DFT results

Pd₃Cd₇ (#229) by PET-OMat-S (machine-learned potential) -> bulk modulus 61 GPa
AlTaC₂ (#156) by PET-OMat-S (machine-learned potential) -> bulk modulus 192 GPa
InAlP₂ (#156) by PET-MAD-S 1.6 (machine-learned potential) -> bulk modulus 72 GPa
InGaS₂ (#187) by SevenNet-l3i5+D3(BJ) (machine-learned potential) -> bulk modulus 35 GPa
TaSiC₂ (#186) by PBE -> bulk modulus 199 GPa
BiTiO₃ (#221) by PET-OMat-S (machine-learned potential) -> bulk modulus 179 GPa
BAlAsN (#156) by PET-OMat-S (machine-learned potential) -> bulk modulus 137 GPa
SiGe (P3m1) by Tersoff (force field) -> bulk modulus 86 GPa
Sn2Ge5C (P3m1) by MACE-MPA-0 (machine-learned potential) -> bulk modulus 64 GPa
Ge₆SSe₃Te₂ (#8) by MACE-MPA-0 (machine-learned potential) -> bulk modulus 32 GPa
face-centered cubic gold by r2SCAN -> bulk modulus 154 GPa; vs observed: bulk modulus = 167 GPa (fcc, ultrasonic)
Sn₂GeSi₃N₈ (#6) by PET-OMAD-S (machine-learned potential) -> bulk modulus 164 GPa
rock salt indium nitride, with the lattice vectors of ScN by PBEsol -> bulk modulus 305 GPa; vs observed: InN (rock-salt, Fm-3m): bulk modulus = 163 GPa (high-pressure phase, zero-pressure value, energy-dispersive XRD)
cubic lutetium pyrogermanate by PBEsol -> bulk modulus 214 GPa
Cd₃PbS₄ (#221) by PET-OMAD-S (machine-learned potential) -> bulk modulus 67 GPa
Ru₂NiAg (#166) by PET-OMat-S (machine-learned potential) -> bulk modulus 197 GPa